Calculated properties

[hybrid DFT (HSE06)] CaMg4Te5 [P63/mmc]: calculated minimum direct energy gap = 2.78 eV, calculated E_g (with SOC) = 1.74 eV
[DFT (r2SCAN)] Fe₃MnV₄(103) surface [P4/mmm]: surface energy σ = 2.69 J m-2
[r2SCAN+U] VNbSiO₅ [C2/c]: shear modulus μ = 78 GPa, E = 203 GPa
[hybrid DFT (HSE06)] Li₈MnCrP₄O₈ [P4̄] (remark: the magnetic order is undecided): largest site-resolved magnetic moment = 4.16 μ_B, spontaneous magnetization = 0.04 T
[a photovoltaic cell's simulation (drift-diffusion, with HSE06's gap and AMSET on r2SCAN's bands)] InZn₂AgSe₄ [Pc]: η_cell under solar irradiation = 18.3 %, fill factor (FF) under sunlight = 78 %, J_sc/P_in under sunlight = 279 mA/W, PV cell open circuit voltage under solar irradiation = 0.84 V
[DFT (r2SCAN)] BeSi₃O [P1]: atomic volume = 15.1 Å^3/atom
[PBEsol+DMFT at 600 K with a fixed double counting] NdCr2Fe2Al8 [Fmmm], double counting: fixed, bands: pbesol, kelvin: 600 (remark: 4f levels left out): relative DMFT spectral weight of the magnetic ions at the poorer gap edge (taken as 0 for no gap or a gap set by a wide band) = 0.00 %
[DFT (r2SCAN)] Co₄SbTe₃ [P6₃/mmc], no spin: ρ_calc = 9.04 g/cm3, cohesive energy E_c = 3.47 eV/atom, electronic DOS g(E_F) = 0.672 per eV per atom
[r2SCAN+U] Fe₂CoLi₅O₈ [C2]: atomic volume = 8.5 Å^3/atom
[DFT (r2SCAN)] BaMn3FeF11 [C2]: ρ_calc = 4.09 g/cm3, decomposition energy ΔE_d (compound minus competing phases) = 45 meV/atom, cohesive energy E_c = 4.68 eV/atom
[r2SCAN+rVV10] HgO [F-43m]: atomic volume = 17.5 Å^3/atom; vs experimental value: HgO (Imm2): volume = 16.13 Å³/atom (diffraction)
[r2SCAN+U] copper(II) metasilicate [Pnma]: ΔH_f = -2.17 eV/atom
[r2SCAN+rVV10] FeCoSe₃ [C2/c] (remark: the magnetic order is undecided): largest site-resolved magnetic moment = 3.30 μ_B, spontaneous magnetization = 0.13 T, abs((N_↑ − N_↓)/(N_↑ + N_↓)) at E_F = 10 %, energy of the lowest non-ferromagnetic order relative to the ferromagnetic state = -141.4 meV per magnetic atom
[r2SCAN+rVV10] C15 NbCo2 [Fd-3m]: bulk modulus B = 217 GPa
[DFT (r2SCAN)] Mo₂Ni₃N₄ [R3̄m]: atomic volume = 12.4 Å^3/atom
[DFT (r2SCAN)] Tc₃CrBi₂BaKO₁₂ [R3]: atomic volume = 12.7 Å^3/atom
[DFT (r2SCAN)] WBa₂PN₅ [P4/nmm]: ρ_calc = 6.81 g/cm3, decomposition energy ΔE_d (compound minus competing phases) = 348 meV/atom, cohesive energy E_c = 5.04 eV/atom, electronic DOS g(E_F) = 0.20 per eV per atom
[r2SCAN+U+rVV10] cupric molybdate [Cmcm]: ΔH_f = -1.49 eV/atom; vs experimental value: CuMoO4 (P-1): formation enthalpy = -225 kcal/mol (298 K)
[r2SCAN+rVV10] TmWO3(PO4) [P212121]: ΔH_f = -2.83 eV/atom
[r2SCAN+rVV10] BiOS [P-1]: net magnetization = 0.00 μ_B/atom
[DFT (r2SCAN)] RuCaBa₂Sb₃ [Pmmm]: atomic volume = 30.5 Å^3/atom
[DFT (r2SCAN)] CrTiHfC [P4mm]: net magnetization = 0.14 μ_B/atom
[r2SCAN+rVV10] Bi₂Ba₃ [Pnma]: ΔH_f = -1.16 eV/atom
[r2SCAN+rVV10] AlSn2Bi [P-3]: atomic volume = 30.8 Å^3/atom